Relaxed structures from a DFT study of interstitial Pd in ZnS (F-43m)

They can include metastable forms and reference structures, such as a clean host or a free molecule. Learned potentials proposed many of the starting structures, and made any amorphous part.

A periodic cell (PdS27Zn27, charge +2), relaxed in r2SCAN with forces of up to 0.10 eV/Å left:
55
Lattice="-8.0852 0 8.0852 0 8.0852 8.0852 -8.0852 8.0852 0" pbc="T T T"
Zn 0 0.003 0.002
Zn -2.636 0.223 2.639
Zn -5.406 2.747 2.685
Zn -2.678 5.338 2.683
Zn -5.439 7.891 2.65
S -4.042 4.036 4.045
S -6.8 6.631 4.058
S -9.36 9.534 4.059
Zn -8.088 8.079 5.336
Zn -5.45 0.222 5.446
Zn -2.683 2.745 5.405
Zn -5.408 5.337 5.407
Zn -10.777 5.755 5.407
Zn -2.642 7.886 5.444
Zn -5.412 10.426 5.421
S -6.765 4.008 6.76
S -4.055 6.629 6.801
S -9.386 6.8 6.789
S -6.78 9.341 6.788
S -12.114 9.532 6.81
S -9.404 12.14 6.768
Zn -8.087 5.36 8.087
Zn -10.841 8.08 8.087
Zn -5.33 8.08 8.089
Zn -8.083 10.783 8.086
Zn -13.523 10.795 8.175
Zn -10.731 13.479 8.158
S -9.406 4.007 9.417
S -12.116 6.629 9.376
S -6.785 6.8 9.387
S -9.386 9.345 9.388
S -4.056 9.537 9.366
S -6.766 12.143 9.408
S -14.796 9.359 9.46
S -9.458 14.882 9.459
S -12.105 12.112 9.626
Zn -16.07 10.796 10.742
Zn -8.159 13.481 10.733
Zn -5.39 5.75 10.759
Zn -8.086 8.079 10.84
Zn -10.762 10.424 10.757
S -9.366 6.626 12.122
S -12.126 9.109 12.137
S -6.813 9.535 12.115
Pd -12.129 12.129 12.131
S -9.636 12.117 12.108
S -12.13 15.159 12.125
S -14.622 12.112 12.153
Zn -8.189 10.801 13.514
Zn -16.092 13.475 13.528
S -12.145 12.115 14.635
S -9.456 9.362 14.8
S -14.796 14.884 14.801
Zn -10.734 10.797 16.082
Zn -13.523 13.479 16.099

A periodic cell (PdS27Zn27, charge +2, atomic moments summing to 1.6 μB), relaxed in r2SCAN with forces of up to 0.12 eV/Å left:
55
Lattice="-8.0852 0 8.0852 0 8.0852 8.0852 -8.0852 8.0852 0" pbc="T T T"
Zn -0.105 0.126 0.096
Zn -2.648 2.674 0.053
Zn -5.394 5.379 0.137
Zn -2.6 0.127 2.591
Zn -0.063 2.653 2.633
Zn -5.384 2.706 2.709
Zn -8.072 5.388 2.713
Zn -2.713 5.378 2.715
Zn -5.394 8.064 2.719
S -6.737 6.718 4.048
S -4.049 4.03 4.055
S -9.419 9.431 4.07
Zn -5.392 0.16 5.388
Zn -8.076 2.707 5.398
Zn -2.711 2.706 5.389
Zn -10.652 5.379 5.393
Zn -5.39 5.39 5.396
Zn -0.153 5.383 5.4
Zn -8.066 8.064 5.394
Zn -2.713 8.068 5.4
Zn -5.383 10.673 5.402
S -6.732 4.028 6.737
S -4.041 6.721 6.745
S -9.419 6.738 6.755
S -12.108 9.425 6.76
S -6.749 9.41 6.755
S -9.449 12.091 6.766
Zn -5.393 2.706 8.073
Zn -8.07 5.382 8.07
Zn -2.708 5.39 8.076
Zn -10.772 8.075 8.101
Zn -5.387 8.069 8.071
Zn -8.091 10.756 8.101
S -9.428 4.057 9.438
S -6.754 6.742 9.422
S -14.801 9.431 9.448
S -9.435 9.412 9.437
S -4.061 9.436 9.419
S -12.103 12.091 9.422
S -9.431 14.801 9.437
S -12.115 6.736 9.455
S -6.757 12.093 9.457
Zn -5.385 5.386 10.629
Zn -8.097 8.082 10.776
Zn -10.771 10.756 10.781
S -12.02 14.833 12.043
S -9.449 6.739 12.118
S -12.116 9.408 12.122
S -6.756 9.431 12.113
S -14.841 12.075 12.115
S -9.417 12.095 12.112
Pd -13.534 13.682 13.416
S -9.45 9.438 14.809
S -12.107 12.094 14.851
S -14.906 14.833 14.932

A periodic cell (PdS27Zn27, charge +4), relaxed in r2SCAN:
55
Lattice="-8.0852 0 8.0852 0 8.0852 8.0852 -8.0852 8.0852 0" pbc="T T T"
Zn -2.664 2.661 0.049
Zn -5.423 5.441 0.066
Zn -5.382 2.698 2.714
Zn -0.016 2.66 2.671
Zn -8.049 5.437 2.669
Zn -2.714 5.402 2.72
S -4.043 4.03 4.045
S -6.71 6.751 4.035
S -9.451 9.405 4.046
Zn -8.083 8.087 5.345
Zn -8.07 2.662 5.417
Zn -2.705 2.697 5.376
Zn -5.372 5.401 5.37
Zn -0.038 5.442 5.423
Zn -10.612 5.473 5.596
Zn -5.572 10.714 5.612
S -6.726 4.045 6.709
S -4.034 6.758 6.699
S -12.122 9.399 6.707
S -9.436 12.104 6.722
S -9.355 6.792 6.821
S -6.809 9.347 6.813
Zn -5.422 2.66 8.036
Zn -2.661 5.444 8.021
Zn -8.086 5.326 8.088
Zn -10.831 8.088 8.092
Zn -5.338 8.089 8.084
Zn -8.085 10.816 8.088
Zn -8.085 16.152 8.088
S -6.815 6.793 9.354
S -9.361 9.349 9.366
S -14.845 9.437 9.401
S -12.13 12.12 9.399
S -9.42 14.796 9.415
S -9.443 4.044 9.469
S -12.136 6.756 9.476
S -4.047 9.402 9.468
S -6.732 12.103 9.454
Zn -5.554 5.481 10.581
Zn -10.604 10.72 10.559
Zn -13.515 8.152 10.75
Zn -10.734 16.138 10.739
Zn -8.087 8.089 10.833
S -9.46 6.753 12.141
S -6.716 9.403 12.133
S -12.13 9.605 12.129
S -14.793 12.118 12.131
Pd -12.131 12.118 12.13
S -9.463 12.116 12.132
S -12.122 14.641 12.134
Zn -10.748 8.161 13.504
Zn -13.516 16.129 13.515
S -14.834 14.798 14.847
S -9.41 9.436 14.857
S -12.125 12.115 14.86

A periodic cell (PdS27Zn27, charge +4, atomic moments summing to 1.6 μB), relaxed in r2SCAN with forces of up to 0.13 eV/Å left:
55
Lattice="-8.0852 0 8.0852 0 8.0852 8.0852 -8.0852 8.0852 0" pbc="T T T"
Zn 0.001 0.002 0.002
Zn -2.645 2.657 0.093
Zn -5.429 5.438 0.091
Zn -5.391 2.703 2.719
Zn -2.692 5.405 2.729
Zn -10.734 8.071 2.679
S -4.043 4.03 4.046
S -6.744 6.736 4.029
S -9.42 9.42 4.046
Zn -2.695 2.703 5.37
Zn -5.392 5.404 5.362
Zn -8.086 8.084 5.358
Zn -10.684 5.513 5.623
Zn -5.501 10.678 5.659
S -6.765 4.036 6.681
S -4.047 6.755 6.688
S -12.122 9.402 6.693
S -9.406 12.111 6.704
S -9.359 6.787 6.825
S -6.801 9.341 6.825
Zn -5.442 2.656 7.993
Zn -2.656 5.44 7.996
Zn -8.086 5.324 8.087
Zn -10.839 8.085 8.081
Zn -5.329 8.085 8.095
Zn -8.086 10.819 8.088
S -12.135 12.12 9.34
S -6.81 6.787 9.351
S -9.367 9.341 9.354
S -14.821 9.434 9.403
S -9.444 14.818 9.399
S -9.406 4.036 9.495
S -12.121 6.753 9.487
S -4.047 9.402 9.483
S -6.762 12.111 9.472
Zn -10.675 10.68 10.512
Zn -5.485 5.51 10.553
Zn -8.105 13.531 10.741
Zn -13.516 8.128 10.763
Zn -8.084 8.084 10.82
Zn -16.132 10.746 10.775
S -9.425 6.737 12.148
S -6.75 9.421 12.131
S -12.128 9.554 12.131
Pd -12.127 12.11 12.132
S -9.582 12.113 12.108
S -12.125 14.692 12.132
S -14.674 12.111 12.154
Zn -10.742 8.133 13.493
Zn -5.438 8.071 13.494
Zn -8.129 10.748 13.482
Zn -16.149 13.531 13.517
S -9.434 9.433 14.859
S -12.118 12.117 14.918
S -14.81 14.817 14.862

A periodic cell (PdS27Zn27), relaxed in r2SCAN with forces of up to 0.15 eV/Å left:
55
Lattice="-8.0852 0 8.0852 0 8.0852 8.0852 -8.0852 8.0852 0" pbc="T T T"
Zn -0.015 0.018 0.021
Zn -2.602 2.599 0.071
Zn -2.63 0.034 2.636
Zn -0.055 2.609 2.62
Zn -5.383 2.7 2.688
Zn -8.072 5.379 2.692
S -4.033 4.036 4.037
S -6.726 6.723 4.037
S -9.424 9.412 4.051
Zn -5.381 0.027 5.378
Zn -8.077 2.7 5.379
Zn -2.689 2.698 5.385
Zn -10.757 5.381 5.378
Zn -5.383 5.384 5.385
Zn -8.071 8.07 5.387
Zn -5.373 10.725 5.39
S -6.731 4.033 6.734
S -9.426 6.734 6.732
S -4.032 6.724 6.729
S -12.114 9.433 6.735
S -6.734 9.418 6.735
S -9.423 12.121 6.73
Zn -5.378 2.699 8.078
Zn -13.459 5.38 8.086
Zn -8.076 5.392 8.075
Zn -10.775 8.083 8.078
Zn -5.384 8.072 8.074
Zn -8.078 10.782 8.075
Zn -10.777 13.464 8.075
S -9.418 4.038 9.428
S -12.117 6.734 9.43
S -6.733 6.735 9.424
S -14.799 9.412 9.418
S -9.422 9.425 9.423
S -4.044 9.409 9.432
S -12.117 12.119 9.43
S -6.731 12.117 9.424
S -9.416 14.795 9.42
Zn -10.775 5.39 10.773
Zn -5.38 5.385 10.761
Zn -13.463 8.075 10.777
Zn -8.079 8.082 10.773
Zn -10.77 10.774 10.767
S -14.942 12.075 12.011
S -9.432 6.735 12.118
S -12.116 9.418 12.116
S -6.736 9.436 12.112
S -9.428 12.118 12.116
S -12.077 14.915 12.064
Pd -13.374 13.241 13.42
Zn -8.086 5.385 13.46
Zn -10.777 8.076 13.463
S -9.411 9.409 14.804
S -14.848 14.874 14.848
S -12 12.053 14.963

A periodic cell (PdS27Zn27, charge +1, atomic moments summing to 0.9 μB), relaxed in r2SCAN with forces of up to 0.11 eV/Å left:
55
Lattice="-8.0852 0 8.0852 0 8.0852 8.0852 -8.0852 8.0852 0" pbc="T T T"
Zn 0 0.002 0.002
Zn -2.653 0.132 2.656
Zn -5.4 2.722 2.691
Zn -2.686 5.367 2.691
Zn -5.428 7.965 2.662
S -4.042 4.037 4.044
S -6.777 6.673 4.051
S -9.391 9.489 4.051
Zn -8.086 8.084 5.349
Zn -5.432 0.131 5.43
Zn -2.689 2.721 5.399
Zn -5.398 5.365 5.399
Zn -10.749 5.65 5.43
Zn -2.655 7.963 5.432
Zn -5.428 10.534 5.435
S -6.749 4.022 6.749
S -4.047 6.671 6.778
S -9.388 6.786 6.786
S -6.776 9.368 6.78
S -12.121 9.486 6.779
S -9.417 12.133 6.752
Zn -8.087 5.354 8.087
Zn -10.827 8.083 8.089
Zn -5.343 8.084 8.087
Zn -13.498 10.794 8.137
Zn -8.085 10.799 8.088
Zn -10.755 13.468 8.133
S -9.421 4.019 9.429
S -12.122 6.673 9.4
S -6.782 6.787 9.388
S -14.807 9.393 9.446
S -9.394 9.369 9.397
S -4.048 9.489 9.397
S -6.752 12.135 9.424
S -9.446 14.852 9.446
S -12.12 12.121 9.519
Zn -5.424 5.643 10.74
Zn -10.745 10.534 10.739
Zn -8.087 8.082 10.827
Zn -16.114 10.792 10.761
Zn -8.137 13.47 10.758
S -9.391 6.671 12.129
S -12.126 9.207 12.134
S -6.782 9.488 12.124
S -14.728 12.119 12.138
Pd -12.128 12.136 12.13
S -9.528 12.123 12.123
S -12.13 15.046 12.125
Zn -8.143 10.796 13.497
Zn -16.117 13.467 13.503
S -12.133 12.121 14.742
S -9.444 9.394 14.814
S -14.808 14.853 14.815
Zn -10.759 10.794 16.121
Zn -13.499 13.469 16.126

A periodic cell (PdS27Zn27, charge +2), relaxed in r2SCAN with forces of up to 0.13 eV/Å left:
55
Lattice="-8.0852 0 8.0852 0 8.0852 8.0852 -8.0852 8.0852 0" pbc="T T T"
Zn -2.721 2.734 0.026
Zn -5.392 5.395 0.014
Zn -5.41 2.73 2.717
Zn -0.031 2.681 2.693
Zn -8.111 5.394 2.729
Zn -10.806 8.094 2.74
Zn -5.428 8.069 2.694
S -4.061 4.05 4.067
S -6.77 6.743 4.056
S -9.442 9.423 4.054
Zn -8.104 2.731 5.402
Zn -10.8 5.402 5.408
Zn -5.485 5.382 5.395
Zn -13.471 8.092 5.401
Zn -8.118 8.077 5.406
Zn -10.827 10.709 5.385
Zn -5.391 10.796 5.421
Pd -2.329 5.749 5.788
S -6.774 9.449 6.736
S -6.77 4.038 6.77
S -9.456 6.737 6.753
S -4.196 6.767 6.8
S -12.156 9.422 6.766
S -9.436 12.01 6.761
Zn -5.432 2.68 8.088
Zn -8.12 5.404 8.089
Zn -10.8 8.08 8.089
Zn -0.023 8.079 8.097
Zn -5.482 8.237 8.193
Zn -8.039 10.768 8.171
Zn -10.898 13.56 8.304
S -9.438 4.039 9.443
S -12.151 6.743 9.44
S -14.848 9.422 9.445
S -9.469 9.448 9.433
S -6.759 6.737 9.456
S -4.041 9.46 9.48
S -12.173 12.089 9.471
S -6.745 12.149 9.463
S -9.441 14.844 9.484
Zn -10.813 5.383 10.731
Zn -8.024 8.236 10.736
Zn -10.785 10.794 10.815
Zn -13.485 13.488 10.805
S -9.409 6.767 12.014
S -12.171 9.43 12.122
S -14.818 12.091 12.117
S -9.457 12.13 12.15
S -12.148 14.816 12.145
S -6.732 9.46 12.168
Zn -15.992 13.549 13.398
Zn -10.816 8.295 13.529
S -12.143 12.13 14.839
S -9.426 9.465 14.872
S -14.808 14.841 14.852

A periodic cell (PdS27Zn27, charge +1, atomic moments summing to 0.8 μB), relaxed in r2SCAN with forces of up to 0.12 eV/Å left:
55
Lattice="-8.0852 0 8.0852 0 8.0852 8.0852 -8.0852 8.0852 0" pbc="T T T"
Zn -2.69 5.388 2.699
Zn -8.143 5.515 2.778
Zn -10.714 8.052 2.767
Zn -5.435 2.727 2.854
S -4.026 4.048 4.07
S -6.712 6.756 4.071
S -9.419 9.443 4.059
Zn -10.689 5.508 5.336
Zn -8.071 2.705 5.402
Zn -5.384 5.389 5.408
Zn -0.013 5.38 5.384
Zn -13.465 8.082 5.416
Zn -8.088 8.095 5.389
Zn -2.699 8.078 5.379
Zn -10.78 10.776 5.41
S -6.728 4.037 6.744
S -4.03 6.726 6.732
S -12.126 9.425 6.748
S -6.742 9.422 6.735
S -9.436 12.124 6.739
S -9.403 6.753 6.766
Zn -10.64 2.746 8.028
Zn -8.06 5.388 8.092
Zn -13.468 5.528 8.093
Zn -5.399 8.022 8.072
Zn -16.161 8.095 8.097
Zn -10.778 8.101 8.091
Zn -13.468 10.784 8.093
Zn -8.138 10.769 8.088
Zn -10.787 13.465 8.085
Pd -5.081 11.077 8.382
S -9.409 4.053 9.445
S -6.738 6.723 9.449
S -14.817 9.429 9.432
S -12.121 12.123 9.439
S -9.443 14.828 9.422
S -12.109 6.751 9.452
S -4.008 9.304 9.467
S -9.441 9.419 9.45
S -6.872 12.156 9.5
Zn -13.476 8.103 10.78
Zn -8.09 8.075 10.774
Zn -16.159 10.778 10.778
Zn -10.785 10.783 10.78
Zn -13.473 13.462 10.78
S -9.43 6.729 12.127
S -12.118 9.419 12.121
S -14.833 12.127 12.122
S -9.422 12.12 12.133
S -12.137 14.826 12.125
S -6.752 9.397 12.155
Zn -13.487 10.768 13.419
S -12.074 12.168 14.675
S -9.415 9.408 14.806
S -14.84 14.82 14.813

A periodic cell (PdS27Zn27, charge +1, atomic moments summing to 0.9 μB), relaxed in r2SCAN with forces of up to 0.17 eV/Å left:
55
Lattice="-8.0852 0 8.0852 0 8.0852 8.0852 -8.0852 8.0852 0" pbc="T T T"
Zn -5.388 2.692 2.702
Zn -2.683 5.361 2.706
Zn -5.376 7.951 2.731
Zn -8.178 10.523 2.691
S -4.039 4.022 4.055
S -6.744 6.642 4.079
S -9.466 9.343 4.084
Zn -0.039 5.37 5.334
Zn -8.096 2.681 5.444
Zn -2.698 2.692 5.381
Zn -5.372 5.354 5.437
Zn -8.038 8.052 5.39
Zn -2.7 8.066 5.385
S -4.055 6.736 6.747
S -9.456 6.753 6.715
S -12.073 9.336 6.7
S -6.75 9.459 6.7
S -9.449 12.106 6.716
S -6.719 4.005 6.829
Zn -5.354 8.186 8.037
Zn -13.423 10.503 8.039
Zn -8.137 16.01 8.033
Zn -2.742 5.357 8.054
Zn -8.119 5.555 8.065
Zn -10.777 8.046 8.137
Zn -8.092 10.79 8.076
Zn -5.398 13.422 8.069
S -9.385 4.002 9.436
S -12.118 6.652 9.422
S -6.753 6.932 9.422
S -14.847 9.18 9.415
S -4.008 9.449 9.442
S -9.464 9.459 9.42
S -12.178 12.091 9.443
S -6.738 12.095 9.439
S -9.479 14.73 9.44
Pd -6.638 4.016 9.511
Zn -2.693 8.061 10.741
Zn -5.35 5.681 10.842
Zn -8.133 8.187 10.819
Zn -10.812 10.76 10.81
Zn -8.098 13.427 10.788
S -9.44 6.735 12.102
S -12.146 9.371 12.111
S -14.832 12.098 12.06
S -9.433 12.079 12.149
S -6.732 9.453 12.17
S -12.059 14.847 12.199
Zn -13.466 10.767 13.42
Zn -5.43 8.063 13.479
Zn -10.758 13.41 13.5
S -9.424 9.37 14.831
S -12.127 12.08 14.807
S -14.82 14.733 14.772
Zn -10.756 10.757 16.138

A periodic cell (PdS27Zn27), relaxed in r2SCAN with forces of up to 0.13 eV/Å left:
55
Lattice="-8.0852 0 8.0852 0 8.0852 8.0852 -8.0852 8.0852 0" pbc="T T T"
Zn -5.398 5.398 0.014
Zn -0.066 0.064 0.066
Zn -2.638 2.638 0.064
Zn -2.64 0.06 2.642
Zn -0.066 2.635 2.636
Zn -5.396 2.701 2.699
Zn -8.083 5.388 2.703
Zn -2.7 5.396 2.702
Zn -5.386 8.084 2.702
S -4.044 4.037 4.045
S -6.734 6.731 4.046
S -9.432 9.426 4.061
Zn -5.391 0.014 5.392
Zn -8.086 2.7 5.387
Zn -2.699 2.702 5.398
Zn -10.774 5.396 5.389
Zn -5.39 5.389 5.394
Zn -0.01 5.397 5.398
Zn -8.08 8.08 5.397
Zn -2.7 8.084 5.386
Zn -5.393 10.776 5.391
S -6.738 4.034 6.741
S -9.432 6.737 6.743
S -4.042 6.734 6.74
S -12.126 9.43 6.743
S -6.74 9.43 6.74
S -9.429 12.122 6.743
Zn -5.386 2.7 8.087
Zn -8.082 5.396 8.082
Zn -2.699 5.387 8.082
Zn -10.782 8.088 8.088
Zn -5.396 8.083 8.081
Zn -8.085 10.781 8.088
S -9.433 4.048 9.435
S -12.126 6.736 9.438
S -6.741 6.738 9.434
S -14.812 9.427 9.438
S -9.431 9.427 9.434
S -4.054 9.426 9.435
S -12.123 12.122 9.438
S -6.741 12.124 9.435
S -9.437 14.802 9.438
Zn -5.389 5.392 10.771
Zn -8.086 8.089 10.782
Zn -10.78 10.779 10.781
S -14.91 12.053 12.038
S -9.433 6.737 12.128
S -12.128 9.43 12.13
S -6.739 9.431 12.129
S -9.436 12.123 12.128
S -12.058 14.904 12.055
Pd -13.49 13.442 13.489
S -9.437 9.429 14.816
S -12.041 12.055 14.912
S -14.899 14.916 14.904

A periodic cell (PdS27Zn27, charge +2), relaxed in r2SCAN:
55
Lattice="-8.0852 0 8.0852 0 8.0852 8.0852 -8.0852 8.0852 0" pbc="T T T"
Zn -5.379 2.693 2.695
Zn -7.978 5.335 2.697
Zn -5.353 8.04 2.689
Zn -2.759 0.203 2.754
S -4.013 4.001 4.03
S -6.703 6.703 4.042
S -9.383 9.391 4.058
Zn -8.066 2.689 5.391
Zn -5.359 5.358 5.365
Zn -8.043 8.029 5.4
Zn -5.351 10.725 5.399
Zn -10.765 10.761 5.365
Zn -5.47 0.126 5.477
Zn -10.746 5.345 5.465
S -6.723 4.027 6.719
S -9.401 6.704 6.743
S -4.027 6.71 6.71
S -6.708 9.38 6.727
S -9.37 12.046 6.7
S -12.086 9.419 6.752
Zn -2.602 5.383 7.889
Zn -8.009 0.116 8.018
Zn -5.438 2.645 8.021
Zn -10.752 2.688 8.076
Zn -13.437 5.367 8.082
Zn -8.082 5.353 8.084
Zn -10.759 8.038 8.086
Zn -5.37 8.041 8.071
Zn -8.038 10.721 8.084
S -9.418 4.003 9.431
S -12.103 6.698 9.425
S -6.742 6.716 9.411
S -9.4 9.379 9.411
S -4.053 9.424 9.398
S -12.116 11.989 9.414
S -6.698 12.079 9.402
S -9.259 14.785 9.351
S -14.78 9.412 9.451
Pd -11.089 13.842 10.432
Zn -8.08 2.678 10.757
Zn -10.76 5.368 10.77
Zn -5.56 5.407 10.844
Zn -8.083 8.054 10.778
Zn -10.727 10.664 10.797
S -9.409 6.697 12.123
S -12.111 9.383 12.127
S -6.743 9.419 12.107
S -14.819 12.046 12.149
S -9.413 12.095 12.122
S -12.185 14.812 12.27
Zn -10.756 8.054 13.45
Zn -16.153 13.455 13.451
S -9.428 9.417 14.793
S -12.117 12.08 14.827
S -14.813 14.789 14.822

A periodic cell (PdS27Zn27, charge +1, atomic moments summing to 0.8 μB), relaxed in r2SCAN with forces of up to 0.12 eV/Å left:
55
Lattice="-8.0852 0 8.0852 0 8.0852 8.0852 -8.0852 8.0852 0" pbc="T T T"
Zn -2.684 2.683 0.022
Zn -5.395 5.378 0.019
Zn -8.082 8.087 0.022
Zn -8.085 5.378 2.709
Zn -2.676 5.395 2.737
Zn -5.371 8.084 2.743
S -4.058 4.046 4.048
S -9.406 9.487 3.955
S -6.715 6.706 4.059
Zn -8.08 2.687 5.42
Zn -2.687 2.826 5.412
Zn -5.368 5.393 5.433
Zn -7.922 8.133 5.364
Zn -2.681 8.085 5.425
Zn -5.356 10.776 5.428
Zn -8.075 13.491 5.422
Pd -10.411 8.309 5.783
S -6.725 4.036 6.765
S -9.378 6.566 6.835
S -4.029 6.73 6.768
S -6.702 9.441 6.784
S -12.24 9.493 6.784
S -9.413 12.142 6.777
Zn -5.364 8.079 8.115
Zn -8.087 10.774 8.107
Zn -10.769 13.493 8.115
Zn -5.432 2.801 8.21
Zn -7.988 5.329 8.213
Zn -10.863 8.159 8.279
S -9.433 4.03 9.469
S -12.14 6.707 9.479
S -6.707 6.744 9.486
S -14.804 9.415 9.473
S -9.416 9.446 9.493
S -4.04 9.433 9.454
S -12.092 12.143 9.494
S -6.738 12.116 9.452
S -9.415 14.815 9.458
Zn -7.988 2.796 10.765
Zn -8.082 8.081 10.822
Zn -2.696 8.078 10.761
Zn -10.768 10.782 10.839
Zn -5.399 10.771 10.792
Zn -13.46 13.487 10.819
S -6.74 9.433 12.149
S -9.425 6.731 12.162
S -12.114 9.421 12.164
S -14.784 12.139 12.186
S -9.409 12.117 12.157
S -12.115 14.817 12.163
Zn -5.435 8.079 13.495
Zn -10.774 13.416 13.503
S -9.419 9.426 14.854
S -12.123 12.113 14.869
S -14.818 14.815 14.862

A periodic cell (PdS27Zn27, charge +1, atomic moments summing to 0.8 μB), relaxed in r2SCAN with forces of up to 0.13 eV/Å left:
55
Lattice="-8.0852 0 8.0852 0 8.0852 8.0852 -8.0852 8.0852 0" pbc="T T T"
Zn -2.635 5.338 2.738
Zn -0.075 2.807 2.758
Zn -5.431 8.101 2.789
S -4.058 4.037 4.013
S -6.757 6.696 4.037
S -9.428 9.41 4.024
Zn -2.604 2.812 5.29
Zn -5.389 5.388 5.381
Zn -8.076 8.078 5.38
Zn -2.702 8.068 5.383
Zn -5.389 10.758 5.383
S -12.049 9.468 6.583
S -6.76 4.027 6.701
S -9.418 6.698 6.7
S -4.045 6.712 6.722
S -6.733 9.407 6.722
S -9.411 12.131 6.735
Zn -10.673 8.09 8.036
Zn -5.396 2.823 8.069
Zn -8.078 5.388 8.073
Zn -2.699 5.39 8.069
Zn -5.386 8.073 8.069
Zn -0.079 8.061 8.06
Zn -8.074 10.759 8.063
Zn -2.702 10.753 8.064
Zn -5.406 13.385 8.051
Pd -13.295 8.317 8.246
S -9.445 4.033 9.397
S -6.731 6.714 9.411
S -9.417 9.416 9.422
S -4.04 9.409 9.414
S -12.115 12.115 9.432
S -6.746 12.089 9.422
S -9.44 14.785 9.429
S -12.092 6.614 9.454
S -14.964 9.457 9.489
Zn -5.385 10.757 10.749
Zn -5.39 5.393 10.762
Zn -8.074 8.062 10.755
Zn -2.699 8.074 10.751
Zn -10.772 10.759 10.765
Zn -8.09 13.442 10.759
S -9.428 6.729 12.117
S -12.116 9.419 12.121
S -6.743 9.416 12.089
S -14.803 12.123 12.127
S -9.43 12.097 12.109
S -12.112 14.794 12.101
Zn -8.099 5.378 13.434
Zn -5.388 8.077 13.38
Zn -8.09 10.753 13.439
Zn -10.778 13.446 13.445
S -9.442 9.42 14.79
S -12.117 12.092 14.793
S -14.841 14.785 14.782

A periodic cell (PdS27Zn27, charge +1, atomic moments summing to 0.8 μB), relaxed in r2SCAN:
55
Lattice="-8.0852 0 8.0852 0 8.0852 8.0852 -8.0852 8.0852 0" pbc="T T T"
Zn -0.019 0.043 0.025
Zn -2.609 2.609 0.06
Zn -5.375 5.388 0.063
Zn -2.578 0.086 2.579
Zn -0.052 2.621 2.609
Zn -5.383 2.698 2.698
Zn -8.062 5.375 2.696
Zn -2.694 5.379 2.696
Zn -5.384 8.063 2.696
S -4.035 4.026 4.039
S -6.728 6.713 4.038
S -9.419 9.412 4.052
Zn -5.375 0.106 5.377
Zn -8.08 2.697 5.39
Zn -2.694 2.699 5.383
Zn -10.681 5.409 5.37
Zn -5.386 5.377 5.386
Zn -0.057 5.389 5.379
Zn -8.068 8.059 5.383
Zn -2.694 8.063 5.388
Zn -5.391 10.677 5.385
S -6.732 4.022 6.735
S -4.036 6.712 6.731
S -9.429 12.104 6.737
S -9.418 6.735 6.753
S -12.107 9.438 6.752
S -6.746 9.396 6.75
Zn -5.39 2.697 8.082
Zn -8.073 5.374 8.074
Zn -2.692 5.378 8.066
Zn -10.774 8.088 8.093
Zn -5.382 8.058 8.071
Zn -8.084 10.773 8.085
S -9.426 4.032 9.427
S -12.107 6.73 9.439
S -6.753 6.736 9.422
S -14.801 9.404 9.425
S -9.428 9.428 9.429
S -4.051 9.41 9.427
S -12.11 12.107 9.424
S -6.733 12.104 9.432
S -9.406 14.786 9.414
Zn -5.375 5.403 10.68
Zn -8.094 8.089 10.775
Zn -10.778 10.767 10.779
S -9.434 6.73 12.112
S -12.113 9.399 12.118
S -6.75 9.436 12.111
S -14.908 12.038 12.063
S -9.423 12.108 12.115
S -12.067 14.915 12.056
Pd -13.342 13.396 13.381
S -9.417 9.403 14.806
S -14.84 14.855 14.845
S -12.061 12.024 14.919
